Calculated properties

* Co₂Nb in Fd3̄m: DFT (PBEsol) calculated density 9.541 g/cm³, mean nearest-neighbour (NN) spacing 2.485 Å, lattice constant a 6.645 Å, average of the 16 shortest interatomic distances from the Nb site 2.786 Å [measured: a = 6.778 Å (293 K, X-ray powder diffraction with Si internal standard)]